Q: What does DFT-HSE06 give for the (100) surface of Mn2FeCo in I4/mmm (3.4 Å film)?
A: The WF is 4.0 eV.

Q: What does DFT-HSE06 give for tetragonal zinc cobaltite in I41/amd?
A: The computed largest gap near EF is 3.992 eV and the computed electronic gap between occupied and empty levels is 3.992 eV.
In the lab, ZnCo2O4 (Fd-3m) shows an optical gap of 2.26 eV (film, optical transmission).